Calculated properties

[PBEsol] Ni3Cu3Al2 in Pmm2: volume = 11.4 Å³ per atom
[PBE] MgGeO3 in I4/mcm: a = 5.184 Å, lattice parameter c = 7.384 Å, density = 4.851 g cm⁻³, average nearest-neighbor distance ⟨dNN⟩ = 1.954 Å, minimum first-shell distance around Mg = 2.234 Å, longest center-to-vertex distance in the Mg coordination polyhedron = 2.234 Å [measured: MgGeO3 (ilmenite, R-3): density 4.97 g/cm³]
[r2SCAN] FeNi2Zn in Pmmm: net spin moment = 1.00 μB/atom
[revPBE] HfZrSiGeTe8, 2D form, uniaxial strain of +2% parallel to the shortest primitive vector: electron affinity (EA) = 3.93 eV
[r2SCAN] HfZr4NbN6 in Cm, -1.5% biaxial strain in the (001) plane: DOS within ~0.4 eV of EF = 0.324 states/eV per atom, E(ε) − E(0) = 9.927 meV/atom, mean biaxial stress (tension positive) = -9.104 GPa
[PBEsol] SrLuAl4Ge4 in P2/m, +0.8% equibiaxial strain in (001): DOS within ~0.2 eV of EF = 0.221 states/eV per atom
[PET-OMat-S (machine-learned potential)] InGaPSb in P3m1: ΔHf = -0.19 eV per atom
[MACE-MPA-0 (machine-learned potential)] Ba3ZnP2Te in P4/mmm: ΔHf = -1.09 eV per atom
[PBEsol] Hf2RuVO8 in Cmm2: density = 7.901 g cm⁻³, average nearest-neighbor distance ⟨dNN⟩ = 1.941 Å, a = 6.612 Å, unit-cell edge length b = 6.676 Å, lattice parameter c = 6.065 Å, average distance from the Ru site to its 6 nearest neighbors = 1.999 Å
[PBE] Bi2Se2Te, sheet, +1% biaxial strain in its plane: ionisation energy = 5.98 eV
[PBEsol] RuMo3Si8 in Cmmm, +1% uniaxial strain along [010]: a = 6.822 Å, unit-cell edge length b = 14.96 Å, lattice parameter c = 3.526 Å, density = 5.664 g cm⁻³, average nearest-neighbor distance ⟨dNN⟩ = 2.480 Å, minimum first-shell distance around Si = 2.448 Å
[PBE+D3(BJ)] SnGeS2Te2 in Pm, under 3 GPa: volume = 22.7 Å³ per atom
[PBE] GaInO3 in R3c, +3% biaxial strain in the (0001) plane: volume = 11.9 Å³ per atom [measured: unstrained GaInO3 (P63/mmc): volume 11.42 Å³/atom (diffraction)]
[LDA] CdSiN2 in P-6m2, at the lattice parameters of ZnSiN2: DOS within ~0.2 eV of EF = 0.343 states/eV per atom, average Fermi velocity = 5.827 10⁵ m/s
[r2SCAN] ZrNbCN in P4/mmm, uniaxially strained by -0.5% along [001]: lowest zone-center optical phonon frequency (negative if imaginary) = 197.4 cm^-1
[r²SCAN+D3(BJ)] GaAl2SbAs2 in I-4m2, under 4 GPa: calculated smallest direct gap = 1.583 eV